Simulation summary

* Cs₂AgInCl₆ double perovskite: B3LYP volume 31 Å³ per atom; vs observed: volume 28.68 Å³/atom (213 K, diffraction)